DFT results

Within DFT-PBE, V6SiAs (Pm-3, #200) is found to have an atomic volume of 13 A^3/atom.
Ge2SbBiS5 (P3m1, #156) was studied in rev-vdW-DF2, where its formation enthalpy equals -0.4 eV atom⁻¹.
Within PBE+D3(BJ), Bi3Ta3Te4Se2 (P3m1, #156) is found to have an atomic volume of 27 A^3/atom.
Within MACE-MPA-0 (machine-learned potential), orthorhombic PtSi (Pnma) (+1.2% biaxial strain in the (001) plane) is found to have an atomic volume of 15 A^3/atom. In the lab, unstrained PtSi (Pnma) shows a volume of 14.95 Å³/atom (diffraction).
Within DFT-r2SCAN, Ti4Al3Ru (Im-3m, #229) is found to have a theoretical band gap Eg of 0.0 eV.
CoSn2 (I4/mcm, #140) (+3% biaxial strain in the (001) plane, other dimensions held) was studied in DFT-PBEsol (remark: without LO-TO splitting), where its ω_max(Γ) equals 205 1/cm.
diamond cubic Sn was studied in GFN1-xTB (tight binding), where its compression modulus equals 59 GPa. Measurements on it find a bulk modulus of 42.6 GPa (α (diamond cubic)).
In3V3N8 (P-6, #174) (-1.6% biaxial strain in the (0001) plane) was studied in DFT-PBE, where its energy difference ΔE with respect to the unstrained lattice equals 4.688 meV/atom and its mean in-plane stress (negative in compression) equals -2.880 GPa.